Computed values

According to GGA-PBE, wurtzite CdSe [P63mc] (+1% uniaxial strain along [0001]) has a volume of 30.0 Å³/atom. As measured, unstrained CdSe (P63mc) has a volume of 28.05 Å³/atom (diffraction).

At the rigid-ion Morse (force field) level, ordered BaZr0.5Ti0.5O3 [Amm2] (+0.5% uniaxial strain along [100]) (remark: doubtful) shows a volume of 13.9 Å³/atom.

According to GGA-PBE, Mn2Fe4CdPb [R-3m] has a volume of 14.4 Å³/atom.

According to PET-OMAD-S (machine-learned potential), Al5YN6 [P4/mmm] has a volume of 9.6 Å³/atom.

At the GGA-PBE level, Zr3Te2S [R32] (-0.8% biaxial strain in the (0001) plane) shows a volume of 21.9 Å³/atom.

At the SevenNet-l3i5 (machine-learned potential) level, Li6CSe [P-6m2] (at 9 GPa) shows a volume of 11.9 Å³/atom.

According to PET-OMAD-S (machine-learned potential), ordered In0.25Ga0.75N [Pm] (+2% uniaxial strain along [010]) has a volume of 12.5 Å³/atom.

At the GGA-PBEsol level, hawleyite (CdS) (-1.5% biaxial strain in the (110) plane) shows a volume of 24.4 Å³/atom. In experiments on unstrained CdS (F-43m), the volume is 24.81 Å³/atom (diffraction).

According to GGA-PBEsol, FePt [R-3m] has a volume of 13.5 Å³/atom. In experiments on FePt (P4/mmm), the volume is 13.80 Å³/atom (diffraction).

At the PET-OMAD-S (machine-learned potential) level, Ru2PtNi [P3m1] (-1.5% biaxial strain in the (0001) plane) shows a volume of 12.9 Å³/atom.

According to SevenNet-l3i5 (machine-learned potential), InAl3As4 [R3m] (-1.6% biaxial strain in the (0001) plane) has a volume of 24.6 Å³/atom.

According to GGA-PBEsol, Bi [P4/nmm] has a volume of 33.3 Å³/atom. Experimentally, Bi (R-3m) has a volume of 35.39 Å³/atom (diffraction).

According to MACE-MPA-0 (machine-learned potential), ordered Ta0.75Nb0.25C [P2/m] has a volume of 11.3 Å³/atom.

At the rigid-ion Morse (force field) level, LiAlO2 [P41212] shows a volume of 10.0 Å³/atom. As measured, it has a volume of 10.52 Å³/atom (diffraction).

According to GGA-PBE, PdPtTe2 [Pmmm] (-1.5% uniaxial strain along [001]) has a volume of 28.3 Å³/atom.

At the r2SCAN+rVV10 level, Cs2PtC2 [P-3m1] shows a volume of 28.6 Å³/atom. When Cs2PtC2 (P-3m1) is measured, the volume is 28.71 Å³/atom (diffraction).

At the DFT-LDA level, Sr2InSbO6 [P4/mmm] shows a volume of 13.2 Å³/atom.

According to PET-OMAD-S+D3(BJ) (machine-learned potential), Cs2Pt3S2Se2 [Fmm2] (-2% biaxial strain in the (001) plane) has a volume of 24.7 Å³/atom.

According to GGA-PBEsol, ordered PtTe0.25S0.75Se [P3m1] has a volume of 19.7 Å³/atom.

According to DFT-LDA, D022 TaAl3 has a volume of 15.2 Å³/atom. As measured, TaAl3 (I4/mmm) has a volume of 15.75 Å³/atom (293 K, diffraction).

At the GGA-PBEsol level, Ru2HgSi [P4/mmm] (+1.2% uniaxial strain along [110]) shows a volume of 14.6 Å³/atom.

According to GGA-PBEsol, Ta2O5 [Cm] has a volume of 12.8 Å³/atom. Experiment gives Ta2O5 (Pmmm) a volume of 12.73 Å³/atom (diffraction).

According to GGA-PBEsol, Sr2ZrPbS6 [P-3m1] (at 4.5 GPa) has a volume of 22.0 Å³/atom.

At the GGA-PBEsol level, Fe2CoPt [Pmmm] shows a volume of 12.2 Å³/atom.

According to MACE-MPA-0 (machine-learned potential), InTaO4 [P-4m2] has a volume of 11.6 Å³/atom. In the lab, InTaO4 (P2/c) shows a volume of 11.98 Å³/atom (diffraction).

According to GGA-PBEsol, PbCdGeTe4 [I-4] has a volume of 35.8 Å³/atom.

According to DFT-LDA, ordered Ga0.5Sc0.5N [P3m1] has a volume of 12.6 Å³/atom.

According to SevenNet-0 (machine-learned potential), ZrSi5C6 [P3m1] has a volume of 11.4 Å³/atom.

At the LAK level, Ca2InSb [Amm2] shows a volume of 31.5 Å³/atom.

According to r2SCAN+D4, Li4AsH [I41/a] has a volume of 15.0 Å³/atom.

At the rVV10 level, Ge2InSbTe5 [P3m1] (-0.8% uniaxial strain along [1-100]) shows a volume of 31.4 Å³/atom.

According to PBE+D3(BJ), MoSTe [R3m] has a volume of 20.3 Å³/atom.